r²SCAN, quasi-harmonic to first order gives Mo6Be2C7 (R-3m) a mean linear thermal expansion at 300 K by r2SCAN of 4.4 10⁻⁶/K, a mean linear thermal expansion from 300 to 1000 K by r2SCAN of 6.0 10⁻⁶/K, a mean Grüneisen parameter at 300 K by r2SCAN of 1.52, a thermal pressure coefficient at 300 K by r2SCAN of 4.26 MPa/K, a thermal expansion along a at 300 K by r2SCAN of 4.6 10⁻⁶/K and a thermal expansion along b at 300 K by r2SCAN of 4.6 10⁻⁶/K.

r²SCAN+rVV10 gives tetragonal As8Cd7Li11Sn2 (P-4m2, No. 115) a calculated band gap of 0.0 eV.

PBEsol predicts that cubic AlCuGa (F-43m, No. 216) has a logarithmic mean energy of the phonons that couple of 18.9 meV and a product of λ and the phonons' mean square energy of 170 meV².

r²SCAN, for the best-conducting or the mean polarisation predicts that tetragonal Ge2Li3MgPd2 (I-42d, No. 122) has an energy of the lowest plasmon for the best-conducting or the mean polarisation of 2.54 eV.

r2SCAN predicts that monoclinic KNa2O4Ta (P2/c, No. 13) has a density of 4.84 g/cm³ and a cohesive energy of 5.24 eV/atom.

r²SCAN+D4 predicts that rhombohedral Bi2PoTe2 (R-3m, No. 166) has a calculated least direct gap of 0.44 eV.

r2SCAN predicts that orthorhombic NbTa2 (Cmme, No. 67) has a density of 13.95 g/cm³, an energy above competing phases of 6 meV/atom, a cohesive energy of 7.45 eV/atom and a states at Fermi level of 1.30 per eV per atom.

G₀W₀@r²SCAN (with r²SCAN's spin-orbit coupling added) predicts that vacancy-ordered double perovskite Cs2I6Pt has a calculated least direct gap by G0W0 with spin-orbit coupling of 1.90 eV and a calculated excess of the least direct gap over the band gap by G0W0 with spin-orbit coupling of 0.14 eV.

HSE06 gives rhombohedral SSeSn2 (R3m, No. 160) a calculated band gap of 0.4 eV.

HSE06 with spin-orbit coupling predicts that Rb2Pb2O3 (I213) has an overall share of the conduction edge's spins on one axis in HSE06 of 33 %, an excess of the least direct gap over the band gap with spin-orbit coupling in HSE06 of 0.00 eV and a valley splitting of the valence edge in HSE06 of 0.000 meV.

PBEsol gives CaPd3Be2 (P6/mmm) a volume of 15 Å³ per atom.

Experimentally, HoAs (Fm-3m) has a volume of 24.00 Å³/atom (diffraction). r2SCAN gives HoAs (Fm-3m) a volume of 24 Å³ per atom.

r2SCAN gives cubic AlF6Ga2K (Fm-3m, No. 225) a volume of 16 Å³ per atom.

r2SCAN gives orthorhombic P2PdRbTl (Cmcm, No. 63) a calculated band gap of 0.7 eV.

HSE06 predicts that orthorhombic AlCaHO5Si (P2_12_12_1, No. 19) has a calculated least direct gap of 7.38 eV.

isotropic Eliashberg theory in PBEsol predicts that LiNb2Se4 (R-3m) has a superconducting temperature by isotropic Eliashberg theory of 2.5 K.

r²SCAN+rVV10 predicts that monoclinic Ga2I4Mg (C2/m, No. 12) (remark: without LO-TO splitting) has a highest zone-center phonon frequency of 220 cm⁻¹.

r2SCAN gives orthorhombic AuCa (Cmcm, No. 63) a formation energy of -0.8 eV per atom.

r2SCAN predicts that trigonal BH4I3Sr2 (P3m1, No. 156) has a density of 3.62 g/cm³, an energy above competing phases of 1 meV/atom and a cohesive energy of 3.40 eV/atom.

r2SCAN gives orthorhombic AgHg (Pnma, No. 62) a formation energy of 0.0 eV per atom.

r2SCAN predicts that rhombohedral NaO3Ta (R3m, No. 160) has an electronic permittivity by r2SCAN of 4.57.

rev-vdW-DF2 gives monoclinic AuCl4I (C2/m, No. 12) a formation energy of -0.3 eV per atom.

r2SCAN predicts that monoclinic AgNa3O6Sn2 (C2/m, No. 12) has a formation energy of -1.7 eV per atom.

In experiments on O3Ti2 (R-3c), the linear thermal expansion coefficient is 26 10⁻⁶/K (along c, 283 to 333 K). r²SCAN+rVV10, fully quasi-harmonic predicts that tistarite (O3Ti2) has a mean linear thermal expansion at 300 K in the full quasi-harmonic approximation by r2SCAN of 5.9 10⁻⁶/K.

Experiment gives F6SiTl2 (Fm-3m) a density of 5.72 g/cm³. HSE06 predicts that cubic F6SiTl2 (Fm-3m, No. 225) has a calculated least direct gap of 6.25 eV, a density of 5.66 g/cm³ and an energy above competing phases of -58 meV/atom.

PBEsol predicts that Nb2CN (P-6m2) has a phonon-limited resistivity at 300 K along the best direction of 14.60 μΩ cm, a ratio of the highest to the lowest resistivity by direction of 2.90, a phonon-limited resistivity at 77 K by Ziman's formula of 1.19 μΩ cm, a rise of the phonon-limited resistivity with temperature at 300 K of 0.464 % per K, a Drude lifetime of the electrons at 300 K of 13.0 fs and a plasma energy in PBEsol of 4.49 eV.

When AlCuO2 (R-3m) is measured, the volume is 10.04 Å³/atom (diffraction). HSE06 predicts that 3R-AlCuO2 has a volume of 10 Å³ per atom.

As measured, B2CoNb (Pnma) has a volume of 9.72 Å³/atom (diffraction). r2SCAN gives orthorhombic B2CoNb (Pnma, No. 62) a volume of 9 Å³ per atom.

r2SCAN predicts that lithium azide (LiN3) (C2/m) has a volume of 11 Å³ per atom.

PBEsol, harmonic gives tetragonal CNiY (P4_2/mmc, No. 131) a lowest optical phonon at Γ (negative if imaginary) by PBEsol of 120 cm⁻¹, a highest phonon at Γ without the LO shift by PBEsol of 849 cm⁻¹, a lowest phonon among the waves that double the cell (negative if imaginary) by PBEsol of 55 cm⁻¹, a most imaginary phonon (negative, or 0 if there is none) by PBEsol of 0 cm⁻¹, a top of the phonon spectrum by PBEsol of 903 cm⁻¹ and a mean phonon frequency by PBEsol of 319 cm⁻¹.

r2SCAN gives Zr3Ti3RuBi2 (P-62m) a calculated band gap of 0.0 eV.

r²SCAN+rVV10 predicts that trigonal PdPt2S6 (P-3m1, No. 164) (temperature: 300) has a lattice thermal conductivity in r2SCAN with dispersion forces at 300 K in the best direction of 106.8 W/(m K), a lattice thermal conductivity in its worst direction at 300 K by the Boltzmann equation in r2SCAN of 1.41 W/(m K), a ratio of the lattice thermal conductivity in r2SCAN with dispersion forces at 300 K in the best direction to that in the worst of 75.9, a mean lattice thermal conductivity with one isotope of each element at 300 K by the Boltzmann equation in r2SCAN of 76.91 W/(m K), a mean width of the phonons, as a share of their frequency, in r2SCAN with dispersion forces at 300 K of 0.3 % and a share of the lattice thermal conductivity that is tunnelling between modes at 300 K by the Boltzmann equation in r2SCAN of 0.0 %.